KSmS₂ [R-3m], 600 K by r2SCAN+rVV10 → phononic part of the thermal conductivity for heat flow along the crystallographic a axis 2.7 W/m·K, lattice thermal conductivity along [010] 2.7 W/m·K, κph ∥ c 1.3 W/m·K
Ca₂In₂S₅ [P-3m1], 300 K by r2SCAN+rVV10 → lattice heat conductivity 7.7 W/m·K, isotopically pure κph 7.8 W/m·K, κL at 100 nm grain size 5.1 W/m·K, thermal diffusivity of the lattice 5.1 mm²/s, CV 1.52 MJ/(m³ K), heat-capacity-weighted mean anharmonic linewidth relative to frequency (%) 1.2
AgGeSiP₃ [Cm], 600 K by r2SCAN → lattice heat conductivity 4.8 W/m·K, isotopically pure κph 4.8 W/m·K, κL at 100 nm grain size 2.6 W/m·K, thermal diffusivity of the lattice 2.4 mm²/s, CV 1.98 MJ/(m³ K), heat-capacity-weighted mean anharmonic linewidth relative to frequency (%) 2.5
BaPt₂S₃ [P4₁2₁2], 300 K by r2SCAN → phononic part of the thermal conductivity for heat flow along the crystallographic a axis 1.6 W/m·K, lattice thermal conductivity along [010] 1.6 W/m·K, κph ∥ c 1.2 W/m·K
RuAl2 [I4/mmm], at 300 K by r2SCAN → lattice heat conductivity 23 W/m·K, isotopically pure κph 24 W/m·K, κL at 100 nm grain size 16 W/m·K, thermal diffusivity of the lattice 8.9 mm²/s, CV 2.59 MJ/(m³ K), heat-capacity-weighted mean anharmonic linewidth relative to frequency (%) 0.66; vs measured: RuAl2 (Fddd): thermal conductivity 13 W/(m K) (polycrystal, 89% dense, 295 K, total conductivity of a poor electrical conductor)
BiSc(BO₃)₂ [R-3], 600 K by r2SCAN → lattice heat conductivity 2.7 W/m·K, isotopically pure κph 2.7 W/m·K, κL at 100 nm grain size 2.3 W/m·K, thermal diffusivity of the lattice 0.85 mm²/s, CV 3.11 MJ/(m³ K), heat-capacity-weighted mean anharmonic linewidth relative to frequency (%) 5.4
NiSnF4 [P-1], at 300 K by r2SCAN+U → lattice heat conductivity 1.4 W/m·K, isotopically pure κph 1.4 W/m·K, κL at 100 nm grain size 1.3 W/m·K, thermal diffusivity of the lattice 0.51 mm²/s, CV 2.72 MJ/(m³ K), heat-capacity-weighted mean anharmonic linewidth relative to frequency (%) 7.2
FeIn₂O₄ [I4₁/amd], 300 K by r2SCAN+U → lattice heat conductivity 11 W/m·K, isotopically pure κph 11 W/m·K, κL at 100 nm grain size 5.4 W/m·K, thermal diffusivity of the lattice 4.1 mm²/s, CV 2.58 MJ/(m³ K), heat-capacity-weighted mean anharmonic linewidth relative to frequency (%) 2.0
chalcopyrite ZnSiN₂, 300 K by r2SCAN → lattice heat conductivity 54 W/m·K, isotopically pure κph 57 W/m·K, κL at 100 nm grain size 13 W/m·K, thermal diffusivity of the lattice 21 mm²/s, CV 2.55 MJ/(m³ K), heat-capacity-weighted mean anharmonic linewidth relative to frequency (%) 0.70
YBiMg2O6 [R3], at 600 K by r2SCAN → phononic part of the thermal conductivity for heat flow along the crystallographic a axis 3.7 W/m·K, lattice thermal conductivity along [010] 3.7 W/m·K, κph ∥ c 3.5 W/m·K
BiCoRuO₆ [P312], 600 K by r2SCAN+U (remark: metallic, and in good metals electrons carry most of the heat; the lattice part leaves out scattering by electrons, so may be too high) → lattice heat conductivity 2.6 W/m·K, isotopically pure κph 2.6 W/m·K, κL at 100 nm grain size 2.3 W/m·K, thermal diffusivity of the lattice 0.77 mm²/s, CV 3.31 MJ/(m³ K), heat-capacity-weighted mean anharmonic linewidth relative to frequency (%) 3.7
RhPS4 [P-1], at 300 K by r2SCAN+rVV10 → phononic part of the thermal conductivity for heat flow along the crystallographic a axis 23 W/m·K, lattice thermal conductivity along [010] 1.4 W/m·K, κph ∥ c 1.8 W/m·K
BiTeO₄ [C2], 600 K by r2SCAN → lattice heat conductivity 0.93 W/m·K, isotopically pure κph 0.93 W/m·K, κL at 100 nm grain size 0.92 W/m·K, thermal diffusivity of the lattice 0.34 mm²/s, CV 2.77 MJ/(m³ K), heat-capacity-weighted mean anharmonic linewidth relative to frequency (%) 7.8
Ba3Ru2O9 [R-3c], at 300 K by r2SCAN → phononic part of the thermal conductivity for heat flow along the crystallographic a axis 1.9 W/m·K, lattice thermal conductivity along [010] 1.9 W/m·K, κph ∥ c 1.8 W/m·K
KTlHgSnTe₄ [I222], 300 K by r2SCAN+rVV10 → phononic part of the thermal conductivity for heat flow along the crystallographic a axis 0.48 W/m·K, lattice thermal conductivity along [010] 0.32 W/m·K, κph ∥ c 0.30 W/m·K
HfSeS [P3m1], 300 K by r2SCAN+rVV10 → phononic part of the thermal conductivity for heat flow along the crystallographic a axis 14 W/m·K, lattice thermal conductivity along [010] 14 W/m·K, κph ∥ c 2.4 W/m·K